PBEsol predicts that V$_4$Fe$_4$Co (space group I4/mmm) (remark: doubtful: it relaxed to a cell whose proportions differ from the given one's by over 8%) has a N(E) within ~0.2 eV of E$_F$ of 0.847 states/eV per atom, a DOS spin polarization near E$_F$ of -28.14 % and a maximum local spin moment of 0.525 μB.
PBEsol gives Sr$_3$CaSe$_4$ (space group Pm$\bar{3}$m) (shear strain of +1.12% between the [110] and [001] directions) (remark: without LO-TO splitting) a top zone-centre optical mode of 161 cm⁻¹.
r2SCAN+D3(BJ) predicts that C$_4$H$_{12}$Br$_4$FeP (space group F$\bar{4}$3m) (under 2 GPa) (remark: doubtful) has an average electron effective mass of 6.85 m_0.
MACE-MPA-0 (machine-learned potential) predicts that sodium lanthanum indium chloride (NaLaIn2Cl6) (space group No. 146) has an E$_{form}$ of -1.77 eV per atom.
SevenNet-0 (machine-learned potential) gives Nb$_6$C$_5$As (space group P$\bar{3}$1m) an E$_{form}$ of -0.33 eV per atom.
MACE-MPA-0 (machine-learned potential) gives Ba$_4$SrO$_5$ (space group I4/m) a lowest zone-centre optic mode frequency (negative when imaginary) of 42.42 cm⁻¹.
LDA predicts that Sc2GeTe4 (space group Fd-3m) has a V/N of 30.6 Å³ per atom.
HISS gives C$_3$H$_6$N$_8$ (space group P$\bar{1}$) ((001) biaxial strain, ε = +2%) an average electron effective mass of 3.86 m_0.
optPBE-vdW gives Ag5SnSb (space group P4/mmm) a N(E) within ~0.2 eV of E$_F$ of 0.303 states/eV per atom.
HSE06 gives Ba$_3$Ta$_2$CrO$_9$ (space group P$\bar{3}$m1) (uniaxial [0001] strain of -1%) a net magnetic moment μ of 0.13 Bohr magnetons per atom.
HSE06 gives RbLiPtF$_6$ (space group P$\bar{3}$1c) a theoretical E$_g$ of 5.04 eV.
B3PW91 gives NiZnGe$_6$N$_6$ (space group Fm$\bar{3}$m) a theoretical E$_g$ of 1.27 eV.
PBEsol predicts that Rb$_4$NaI$_5$ (space group Immm) has a bulk elastic modulus of 12 GPa.
OFR2 predicts that CuGeBi2 (space group I-42d) (remark: doubtful: it includes the strain energy of another functional's geometry) has an E$_{form}$ of 0.27 eV per atom.
HSE06+D3 gives C$_2$H$_3$As (space group Cmc2$_1$) a V/N of 15.2 Å³ per atom.
MACE-MPA-0 (machine-learned potential) gives In5Ga2AlN8 (space group P3m1) an E$_{form}$ of -0.22 eV per atom.
LDA (VWN) predicts that orthorhombic SnSe (space group Pnma) (shear strain of +3.6% between the [100] and [010] directions) has an average electron effective mass of 0.17 m_0.
HSE06+D3 predicts that N (space group P6$_3$/mmc) (remark: doubtful: two programs disagree under rev-vdW-DF2) has a length of lattice vector c of 7.425 angstrom. As measured, it has a = 4.03, c = 6.59 Å (hexagonal, 39 K).
r2SCAN+rVV10 gives In$_2$PbCl$_2$Br$_2$ (space group C2/m) ((001) biaxial strain, ε = +1.2%) a longest Pb bond length in the first coordination shell of 3.007 angstrom and a strain perpendicular to the (001) plane of -3.475 %.
Stillinger-Weber (force field) predicts that ZnSe (space group P4$_2$/mnm) has a V/N of 25.2 Å³ per atom. When ZnSe (F-43m) is measured, the volume is 22.55 Å³/atom (diffraction).
r2SCAN gives ZnS (space group P6$_3$/mmc) a V/N of 16.4 Å³ per atom. In experiments on ZnS (8-layer polytype, P63mc), the volume is 19.71 Å³/atom (diffraction).
TM gives CoRhNi$_4$Al$_8$ (space group P2/m) (remark: doubtful: it includes the strain energy of another functional's geometry) an E$_{form}$ of -0.63 eV per atom.
HSE06 gives Ta3NbO10 (space group Cm) (+1.6% biaxial strain in the (001) plane) a longest O bond length in the first coordination shell of 2.172 angstrom and a strain perpendicular to the (001) plane of -0.943 %.
LAK predicts that Hf$_3$S$_4$SeTe (space group P3m1) has a N(E) within ~0.2 eV of E$_F$ of 0.189 states/eV per atom.